DFT results

According to GGA-PBEsol, MnWSb2 (P-3m1, No. 164) (remark: doubtful: it relaxed to a cell whose proportions differ from the given one's by over 8%) has an average volume per atom of 18.9 Å³ per atom.
At the PBE+D3(BJ) level, CdHgS2 (P-4m2, No. 115) shows an average volume per atom of 25.7 Å³ per atom.
At the GGA-PBE level, Nb4BCTe2 (P-3m1, No. 164) shows a DOS within ~0.2 eV of EF of 0.491 states/eV per atom.
According to HSE, In2CS (R3m) has a calculated direct gap Eg,dir of 0.542 eV.
According to DFT-LDA, Sb2PClI2 (Pmc2_1, No. 26) (in the Sb2AsClI2 lattice) has an electron effective mass of 0.45 m_0.
At the GFN1-xTB (tight binding) level, CuPt-ordered Ga2PAs (under uniaxial strain of +1.5% in the [11-20] direction, other dimensions fixed) shows an E_strained − E_unstrained of 1.679 meV per atom and a σ_uniaxial (tensile > 0) of 1.579 GPa.
According to r²SCAN, Mg2ZrSnS6 (R3, No. 146) has a calculated direct gap Eg,dir of 1.376 eV.
Experiment gives As (R-3m) a volume of 21.52 Å³/atom (299 K, diffraction). According to PET-MAD-S 1.6 (machine-learned potential), simple cubic As has an average volume per atom of 20.0 Å³ per atom.